DFT results

According to PBE, chalcopyrite zinc tin antimonide has a V/N of 32.7 Å3/atom.
According to optB88-vdW, under hydrostatic pressure, ferric oxychloride (space group Pmmn, no. 59) has a B0 of 30 GPa. In experiments on it, the bulk modulus is 45 GPa (FeOCl type, 6 K, XRD equation of state).
At the r2SCANh level, TbPO4 (space group I41/amd) (remark: the highest of several in any direction) shows an ωLO(q → 0) of 1201 cm-1.
At the B3LYP level, B20 manganese monosilicide (space group P213, no. 198) shows a calculated band gap of 0.00 eV. When it is measured, the band gap is 0 eV (a metal, no gap).
According to HSEsol, livingstonite HgSb4S8 has a heat of formation of -0.26 eV atom⁻¹.
At the r2SCAN+rVV10 level, zircon-type dysprosium vanadate shows a lattice parameter a of 7.095 Å and a unit-cell parameter c of 6.258 Å. In the lab, DyVO4 (I41/amd) shows a = 7.143, c = 6.313 Å (zircon).
According to HSE06+D3, CaFe4Sb12 (space group Im-3) has a lattice parameter a of 9.053 Å. In experiments on CaFe4Sb12 (Im-3), a = 9.162 Å (filled skutterudite).
At the LDA level, monoclinic bismuth iron molybdate (remark: of the electrons alone, at long wavelengths) shows an optical index n of 2.64 and a double refraction of 0.197.